Calculations on rock-salt MgS in Fm-3m with revTPSS yield a volume of 18 Å³ per atom. When it is measured, the volume is 17.61 Å³/atom (diffraction).

Calculations on CdCs2Ge3Se8 in P212121 with SCAN yield a volume of 32 Å³ per atom. As measured, it has a volume of 31.10 Å³/atom (293 K, diffraction).

With OFR2, we obtain for orthorhombic platinum monosilicide in Pnma a volume of 15 Å³ per atom. In the lab, it shows a volume of 14.95 Å³/atom (diffraction).

Calculations on Mo2Hf in Fd-3m with optB86b-vdW yield a volume of 18 Å³ per atom. Experimentally, it has a volume of 18.13 Å³/atom (diffraction).

Calculations on tetraiodosilane (SiI4) in Pa-3 with revPBE+D3 yield a volume of 40 Å³ per atom. As measured, it has a volume of 42.98 Å³/atom (diffraction).

With PBEsol, at 300 K with vibrations, on the crystal relaxed again in that, we obtain for α-tungsten monoboride in I41/amd a volume of 10 Å³ per atom. Experimentally, it has a volume of 10.27 Å³/atom (diffraction).

Calculations on B20 chromium monosilicide with r²SCAN+D4 yield a volume of 12 Å³ per atom. When it is measured, the volume is 12.33 Å³/atom (diffraction).

Calculations on tetraindium tritelluride (In4Te3) in Pnnm with r²SCANh yield a volume of 33 Å³ per atom. When it is measured, the volume is 31.62 Å³/atom (diffraction).

Calculations on O3-VLiO2 with r²SCAN yield a volume of 9 Å³ per atom.

With PBE0, we obtain for bcc tantalum metal a volume of 18 Å³ per atom. As measured, Ta (Im-3m) has a volume of 18.01 Å³/atom (diffraction).

With B3LYP, we obtain for B2 ScAl in Pm-3m a volume of 19 Å³ per atom.

With SCAN, we obtain for Li2MoO3(TeO3) in P21/c a volume of 12 Å³ per atom. In experiments on it, the volume is 12.17 Å³/atom (293 K, diffraction).

Calculations on B2 CoTi with r²SCAN, at 300 K with vibrations yield a volume of 13 Å³ per atom.

Calculations on erlichmanite (osmium(IV) sulfide) with revPBE yield a volume of 15 Å³ per atom. In the lab, it shows a volume of 14.79 Å³/atom (diffraction).

Calculations on titanium silicocarbide (Ti3SiC2) in P63/mmc with PBE+D3 yield a volume of 12 Å³ per atom. In the lab, Ti3SiC2 (P63/mmc) shows a volume of 12.06 Å³/atom (diffraction).

Calculations on CdI2-type hafnium(IV) telluride with PBE+D3 yield a volume of 29 Å³ per atom.

With vdW-DF-cx, we obtain for half-Heusler SnPtTi in F-43m a volume of 20 Å³ per atom. Experimentally, it has a volume of 19.48 Å³/atom (diffraction).

With GGA-PBEsol, we obtain for wurtz-stannite CZSiS a volume of 18 Å³ per atom. In experiments on Cu2ZnSiS4 (Pmn21), the volume is 18.26 Å³/atom (296 K, diffraction).

With GGA-PBE, we obtain for tantalum(IV) chloride (TaCl4) in C2/m a volume of 31 Å³ per atom. In the lab, it shows a volume of 24.57 Å³/atom (diffraction).

With r²SCAN, we obtain for hypodiboric acid (H4B2O4) in P21/c a volume of 9 Å³ per atom. As measured, it has a volume of 8.98 Å³/atom (273 K, diffraction).

Calculations on Ba(IO3)2·H2O in C2/c with GGA-PBE yield a volume of 16 Å³ per atom. Measurements on Ba(IO3)2·H2O (C2/c) find a volume of 14.91 Å³/atom (diffraction).

With r²SCAN, we obtain for Pt3Co in Pm-3m a volume of 14 Å³ per atom. As measured, Pt3Co (Pm-3m) has a volume of 14.06 Å³/atom (diffraction).

Calculations on Ir2Lu in Fd-3m with r²SCAN+D4 yield a volume of 17 Å³ per atom. Measurements on Ir2Lu (Fd-3m) find a volume of 17.18 Å³/atom (diffraction).

Calculations on orthorhombic cobalt monophosphide with vdW-DF2 yield a volume of 13 Å³ per atom. In the lab, it shows a volume of 11.66 Å³/atom (diffraction).